GGA-PBEsol gives MnFeGe$_{4}$ (#97) a cell parameter a of 5.839 Å, a c-axis lattice parameter of 4.894 Å, a ρ$_{calc}$ of 7.987 g/cm³ and an average distance from each atom to its closest neighbor of 2.496 Å. PBE+U gives GdCu$_{2}$Sn$_{2}$ (#129) an atomic volume of 21.0 A^3/atom. DFT-LDA gives Ti$_{2}$Nb$_{3}$C$_{2}$N$_{3}$ (#160) (at 6 GPa) a DOS within ~0.2 eV of E$_{F}$ of 0.376 states/eV per atom. GGA-PBE gives LaPbAlHfO$_{6}$ (#216) a conduction-band effective mass of 0.85 mₑ. GGA-PBEsol predicts that Ti$_{2}$Si$_{3}$C$_{5}$ (#156) (+0.5% uniaxial strain along [0001]) (remark: doubtful) has a static dielectric constant κ of 18.2. r2SCAN+D3(BJ) predicts that ordered GaTe$_{0.25}$Se$_{0.75}$ (#156) (-0.5% uniaxial strain along [0001]) has a theoretical band gap E$_{g}$ of 0.81 eV. CHGNet 0.3.0 (machine-learned potential) predicts that PFeO3 (P4mm) (at 5 GPa) (remark: doubtful: it relaxed to a cell whose proportions differ from the given one's by over 8%) has an atomic volume of 10.7 A^3/atom. GGA-PBE gives Bi2ScAlO6 (P4/mmm) (at 4 GPa) an atomic volume of 12.0 A^3/atom. PET-OMAD-S (machine-learned potential) gives cubic Laves phase NaPt$_{2}$ an E$_{form}$ of -0.28 eV per atom. GGA-PBEsol gives La$_{2}$Ni$_{8}$GaCu (#187) (remark: doubtful) a DOS within ~0.4 eV of E$_{F}$ of 0.791 states/eV per atom. DFT-LDA gives NaGa$_{4}$ (#139) an atomic volume of 18.7 A^3/atom. In experiments on NaGa4 (I4/mmm), the volume is 20.17 Å³/atom (diffraction). GGA-PBE gives a sheet of MoSe2 a conduction band minimum below the vacuum level of 3.89 eV. PET-OMat-S (machine-learned potential) gives LiAg$_{6}$Cd (#123) a bulk elastic modulus of 71 GPa. PBE+D3(BJ) predicts that sodium tetrathioarsenate (#114) (+2.4% biaxial strain in the (100) plane, other dimensions held) has a theoretical lowest direct bandgap of 1.235 eV. GGA-PBEsol gives sodium chromium oxide (#12) (+3% biaxial strain in the (001) plane) a cell parameter a of 5.197 Å, a b lattice parameter of 3.070 Å, a c-axis lattice parameter of 5.512 Å, a ρ$_{calc}$ of 4.265 g/cm³, an average distance from each atom to its closest neighbor of 2.105 Å and a minimum first-shell coordination distance d$_{min}$ of Na of 2.355 Å. optB88-vdW predicts that ordered Si$_{0.5}$Ge$_{2.5}$C (#156) has an E$_{form}$ of 0.98 eV per atom.